Calculated properties

r2SCAN meta-GGA gives AlNbO3(0001) surface (space group P-6m2) a surface energy σ of 1.77 J/m2.

r2SCAN meta-GGA gives Ti4Ni3Pd9 (space group P63/mmc) a bulk modulus K of 200 GPa.

r2SCAN meta-GGA predicts that Ag2SnF8 (space group C2/m) has a theoretical density of 5.24 g/cm^3, a decomposition energy ΔEd (compound minus competing phases) of 33 meV atom⁻¹ and a cohesive energy of 3.36 eV per atom.

HSE06 hybrid DFT predicts that Gd2Ge2O7 (space group Fd-3m) has a volume per atom of 11.3 A^3/atom. In the lab, Gd2Ge2O7 (P1) shows a volume of 13.02 Å³/atom (diffraction).

r2SCAN+U, scaled to measurement predicts that MgBeHfO4 (space group Pnma) has an Eem(Mn²⁺) from r²SCAN+U of 1.86 eV.

DFT (PBEsol) predicts that Pt4Si7 (space group Fd-3m) has a ΔHf of -0.52 eV per atom.

r2SCAN meta-GGA gives ZnO (space group Immm) an electronic contribution to the dielectric constant from r2SCAN of 4.59. In experiments on ZnO (P63mc), the electronic permittivity is 3.72.

r2SCAN+rVV10 gives the (110) surface of LiIrIn2 (space group Fm-3m) a surface energy σ of 1.21 J/m2.

DFT (PBEsol) predicts that Hf2TiTa5Au2 (space group Pmma) has a volume per atom of 18.0 A^3/atom.

HSE06 hybrid DFT predicts that GaS (space group R3m) has a calculated minimum direct band gap of 2.85 eV and a calculated energy gap including spin-orbit interaction of 2.59 eV. Experiment gives GaS (3-layer polytype, R3m) a band gap of 2.53 eV (nanostructure, optical). Experiment gives GaS (hexagonal, P63/mmc) a smallest direct gap of 3.05 eV.

r2SCAN+rVV10 predicts that Li2GaAl3O4N2 (space group Pmc21) (remark: no self-trapped carrier was found) has a self-trapping energy of the hole polaron of 0.00 eV.

r2SCAN meta-GGA predicts that Li2CuAl (space group F-43m) has a ΔHf of -0.17 eV per atom.

r2SCAN meta-GGA gives BaSc6Te8 (space group P2/m) a calculated electronic band gap of 0.00 eV.

BEEF-vdW gives CaTbTl2 (space group P4/mmm) a ΔHf of -0.33 eV per atom.

r2SCAN+rVV10 gives InGa3(BO3)4 (space group R-3) an electron effective mass for density of states calculations of 0.57 m_0, a density of states effective mass of holes mdh of 16.33 m_0, a minimum interband spacing to the next-higher band over near-edge electron states of 0.75 eV, a smallest principal value of the conduction-band effective mass tensor of 0.44 m_0, a largest principal value of the conduction-band effective mass tensor of 0.99 m_0 and an energy separation between the CBM and the opposite-spin conduction band edge of 0.00 eV.

r2SCAN meta-GGA predicts that Sn5Sb2Te8 (space group I4/mmm) has a bulk modulus K of 43 GPa.

HSE06 hybrid DFT gives BiSbTeSe2 (space group R3m) a calculated electronic band gap of 0.73 eV. Experimentally, BiSbTeSe2 (alloy, R-3m) has a band gap of 0.26 eV (5 K, onset of infrared transmittance).

DFT (PBEsol) gives NaBi2 (space group Immm) a ΔHf of -0.11 eV per atom.

the study of doping limits (r2SCAN, against HSE06's band edges) gives Ru4Ge3Si (space group R3) a p-type pinning energy relative to the VBM of -1.19 eV and a depth of the n-type pinning level below the bottom of the conduction band of -0.03 eV.

r2SCAN meta-GGA gives Cu4ZnAl (space group Amm2) a ΔHf of -0.15 eV per atom.

r2SCAN+U predicts that low-temperature monoclinic BaBiO3 (space group P21/c) has a theoretical density of 7.90 g/cm^3 and a decomposition energy ΔEd (compound minus competing phases) of -21 meV atom⁻¹. In experiments on BaBiO3 (orthorhombic), the density is 7.88 g/cm³.

r2SCAN+U gives BeNiAl3BO8 (space group Pmc21) a net magnetization of 0.00 Bohr magnetons per atom.

r2SCAN meta-GGA predicts that PdPtGa2 (space group Fm-3m) has a bulk modulus K of 173 GPa.

DFT (PBEsol) gives TlBi12O20 (space group I23) a theoretical density of 9.61 g/cm^3, a decomposition energy ΔEd (compound minus competing phases) of 35 meV atom⁻¹ and a density of states at the Fermi energy of 0.34 per eV per atom.